Computed values

At the PBEsol level, cadmium antimonide (CdSb$_2$) (P2$_1$/m) shows a mean atomic volume of 27.4 Å³/atom.
According to HSEsol, GeSn$_4$S$_2$Te$_3$ (I4mm) has a calculated electronic band gap of 0.25 eV.
According to PET-OMat-S (machine-learned potential), silicon(IV) selenide (P6$_3$/mmc) (remark: doubtful: it includes the strain energy of another functional's geometry) has a relative energy vs. the Ibam polymorph of 495.1 meV atom⁻¹.
According to GLLB-SC, GeSi$_2$N$_4$ (Pm) has a calculated electronic band gap of 5.75 eV.
At the LDA level, rutile-type silicon(IV) oxide ([110] axis strained uniaxially by +1.2%) shows a mean atomic volume of 7.7 Å³/atom. Experimentally, unstrained SiO2 (P42/mnm) has a volume of 7.75 Å³/atom (diffraction).
According to PBEsol, zirconium titanium nitride (ZrTiN$_2$) (P4/mmm) has an electronic density of states near the Fermi level (within about 0.2 eV) of 0.403 states/eV per atom and a mean magnitude of the group velocity on the Fermi surface of 7.508 10⁵ m/s.
According to r2SCAN, scandium lead carbide (Sc$_3$PbC) (Pm$\bar{3}$m) has a bulk modulus of 103 GPa.
At the revPBE+D3 level, a sheet of indium gallium selenide (In$_3$GaSe$_4$) (both in-plane lattice constants changed by +4%) (remark: doubtful) shows an ionization potential (IP) of 5.45 eV.